{"formula": "Na2ZnH4", "sg": "Pmn21", "xc": "DFT (PBE)", "volume [Å³/atom]": 15.9}
{"formula": "tetragonal As2HoLi", "sg": "P4/nmm", "xc": "DFT (PBE)", "volume [Å³/atom]": 19.5}
{"formula": "monoclinic Hg3S10Sr7", "sg": "Pm", "xc": "DFT (r2SCAN)", "volume [Å³/atom]": 27.0}
{"formula": "hexagonal O3Sb2", "sg": "P63", "xc": "DFT (PBE)", "volume [Å³/atom]": 28.2, "measured": "O3Sb2 (Fd-3m): volume = 17.34 Å³/atom (diffraction)"}
{"formula": "hexagonal RuSbU", "sg": "P-62m", "xc": "r2SCAN+rVV10", "volume [Å³/atom]": 20.9}
{"formula": "zircon-type CrErO4", "xc": "r2SCAN+U", "volume [Å³/atom]": 12.8, "measured": "volume = 12.84 Å³/atom (diffraction)"}
{"formula": "orthorhombic CdCsPrSe3", "sg": "Cmcm", "xc": "r2SCAN+rVV10", "volume [Å³/atom]": 32.8, "measured": "volume = 32.43 Å³/atom (153 K, diffraction)"}
{"formula": "triclinic I2O12Sr5", "sg": "P1", "case": "non-spin-polarized", "xc": "DFT (PBE)", "volume [Å³/atom]": 15.9}
{"formula": "orthorhombic AlHfIr", "sg": "Pnma", "xc": "DFT (r2SCAN)", "volume [Å³/atom]": 17.0}
{"formula": "Hf4S", "sg": "P63/mmc", "xc": "r2SCAN+rVV10", "volume [Å³/atom]": 20.4}
{"formula": "trigonal AuNa3O4V2", "sg": "P-3m1", "xc": "DFT (PBE)", "volume [Å³/atom]": 12.3}
{"formula": "trigonal BaO6Os2", "sg": "P-31m", "case": "non-spin-polarized", "xc": "DFT (r2SCAN)", "volume [Å³/atom]": 15.1}
{"formula": "tetragonal BaGe4Rh4Sr", "sg": "P4/mmm", "case": "non-spin-polarized", "xc": "DFT (r2SCAN)", "volume [Å³/atom]": 20.2}
{"formula": "orthorhombic LaSbSi", "sg": "Cmcm", "xc": "r2SCAN+rVV10", "volume [Å³/atom]": 26.5}
{"formula": "monoclinic NaNiO2", "xc": "r2SCAN+U+rVV10", "volume [Å³/atom]": 9.7, "measured": "volume = 9.98 Å³/atom (diffraction)"}
{"formula": "rhombohedral Br6RbRu", "sg": "R-3m", "xc": "r2SCAN+rVV10", "volume [Å³/atom]": 30.8}